DFT results

Na1 Sn2 Te3 [Immm]
functional: PET-OMat-S (machine-learned potential)
remark: without LO-TO splitting
highest optical phonon frequency at Γ: 174 cm^-1

Ag1 Al1 O2 [P6$_3$/mmc]
functional: HSE06 hybrid DFT
volume: 11.0 A^3/atom
lab value: volume 11.09 Å³/atom (diffraction)

Bi1 In2 Pd6 Sb1 [P$\bar{6}$m2]
functional: MACE-MPA-0 (machine-learned potential)
remark: without LO-TO splitting
highest optical phonon frequency at Γ: 189 cm^-1

V3Re3Sb2 [R32]
functional: rSCAN
mean density of states in a window of roughly ±0.2 eV centred on E$_F$: 0.710 states/eV per atom

F6 In1 Mo1 Na1 [P312], keeping the NaInTiF$_6$ lattice
functional: TASK
total magnetic moment per atom: 0.22 μB per atom

D022 VPt$_3$, (001)-layered antiferromagnetic order
functional: PBEsol+SOC
mean density of states in a window of roughly ±0.4 eV centred on E$_F$: 0.974 states/eV per atom
largest atomic spin magnetic moment: 0.483 μB
magnitude of the largest atomic orbital magnetic moment: 0.033 μB
ΔE with respect to the FM-initialized state: -3.32 meV per V atom
lab value: VPt3 (phase not stated): ordered moment 1 μB (for V, 1.7 K, atomically ordered)

Au3 Mo1 Ni1 [C2/c]
functional: DFT (PBEsol)
mean density of states in a window of roughly ±0.2 eV centred on E$_F$: 0.860 states/eV per atom

CdZn5STe3Se2 [Pm]
functional: r2SCAN meta-GGA
volume: 25.9 A^3/atom

Ba3 Bi4 Cu2 Mg2 [P$\bar{3}$m1]
functional: vdW-DF2
volume: 35.5 A^3/atom

CdBr3 [C2]
functional: HSE06 hybrid DFT
computed band gap: 3.43 eV

C6H8O4 [P1], at 3 GPa
functional: r2SCAN meta-GGA
remark: doubtful: the cell's symmetry or starting geometry may have kept it from a lower structure
directional harmonic mean hole mass ⟨1/m$_h$*⟩⁻¹: 4.088 m_e

Sc2InGaN4 [Ima2], at 7.5 GPa
functional: HSE06 hybrid DFT
first-shell Ga bond distance (max.): 1.991 Å
ΔV/V: -4.351 %

ordered Cd$_{0.5}$Hg$_{0.5}$S$_{0.5}$Se$_{0.5}$ [P3m1], (0001)-plane biaxial strain: -0.8%
functional: r2SCAN meta-GGA
minimum optical phonon frequency ω$_{min}$ at the Γ point (imaginary modes negative): 26.09 cm^-1

Al1 Co2 W1 [Fm$\bar{3}$m]
functional: EAM (force field)
minimum optical phonon frequency ω$_{min}$ at the Γ point (imaginary modes negative): 184.8 cm^-1

Cd1 Hf1 O3 [R$\bar{3}$]
functional: HSE06 hybrid DFT
remark: doubtful: it includes the strain energy of another functional's geometry
heat of formation: -2.67 eV per atom

Ag1 Al5 Cu4 [P4/mmm], under uniaxial strain of +2.4% in the [110] direction, other dimensions fixed
functional: HSEsol
mean density of states in a window of roughly ±0.2 eV centred on E$_F$: 0.253 states/eV per atom
E$_{strain}$: 5.179 meV/atom
axial stress under uniaxial loading (tensile positive): 4.885 GPa

Cu2 Nb1 Sn4 Zr1 [Cmm2], Cmm2 ordering
functional: HSE06 hybrid DFT
remark: doubtful: it includes the strain energy of another functional's geometry
relative energy vs. P4mm ordering: 0.692 meV/atom

Cd2 Ge3 [C2/m]
functional: optB86b-vdW
heat of formation: 0.19 eV per atom

Ag3 Ca4 Rh1 [R$\bar{3}$m]
functional: r2SCAN meta-GGA
c$_{33}$: 80.75 GPa
c$_{44}$: 20.03 GPa
polycrystalline Poisson's ratio ν (Hill average): 0.307
speed of sound (longitudinal, polycrystalline): 3.819 km/s
speed of sound (shear waves, polycrystal): 2.017 km/s
Θ$_D$ (elastic): 234.2 K

Ag2 Au1 In4 [C2/m]
functional: HSE12s
computed band gap: 0.00 eV

Co1 Ru1 Si4 [R$\bar{3}$m], pressurized to 5 GPa
functional: PET-OMat-S (machine-learned potential)
volume: 13.6 A^3/atom

Co6 Nb1 V1 [P$\bar{6}$m2]
functional: r2SCAN meta-GGA
mean density of states in a window of roughly ±0.2 eV centred on E$_F$: 0.786 states/eV per atom

Ag1 Au1 Hf1 [I4mm]
functional: r2SCAN meta-GGA
calculated density: 14.60 g/cm^3
mean distance to the closest neighbouring atom: 2.878 Å
unit-cell parameter a: 3.535 Å
unit cell dimension c: 8.799 Å
average Hf-site bond length (10 nearest neighbors): 2.910 Å

In1 N3 Si1 Zn1 [Cc], keeping the ZnInGeN$_3$ lattice
functional: r2SCAN meta-GGA
electron effective mass m*: 0.21 m_e

CaNiSi2 [R-3m]
functional: DFT-LDA
volume: 16.6 A^3/atom

Ga5 N3 P2 [R3m]
functional: SevenNet-l3i5 (machine-learned potential)
remark: without LO-TO splitting
highest optical phonon frequency at Γ: 578 cm^-1

Al4 Co2 Ir1 Pt1 [R$\bar{3}$m]
functional: DFT (PBEsol)
mean density of states in a window of roughly ±0.2 eV centred on E$_F$: 0.378 states/eV per atom
spin polarisation near the Fermi level: 48.96 %
largest atomic spin magnetic moment: 0.661 μB

I6 Na1 Ta1 [C2/m], (010)-plane biaxial strain: +1%
functional: rev-vdW-DF2
volume: 39.1 A^3/atom

Se5 Sn4 [I4/m], [100]–[001] shear strain: +4.5%
functional: HSE06 hybrid DFT
mean density of states in a window of roughly ±0.2 eV centred on E$_F$: 0.390 states/eV per atom

Ge2 V1 [I4/mmm]
functional: MS-PBEl
volume: 14.4 A^3/atom

Mg2 Pb3 S5 [C2/m], keeping the Pb$_3$Cd$_2$S$_5$ lattice
functional: HSE06 hybrid DFT
mean distance to the closest neighbouring atom: 2.690 Å
average Mg-site bond length (6 nearest neighbors): 2.784 Å

Nb4GaC2 [R-3m], -1% uniaxial strain along [11-20]
functional: DFT (PBEsol)
mean density of states in a window of roughly ±0.2 eV centred on E$_F$: 0.420 states/eV per atom
E$_{strain}$: 1.315 meV/atom
axial stress under uniaxial loading (tensile positive): -2.924 GPa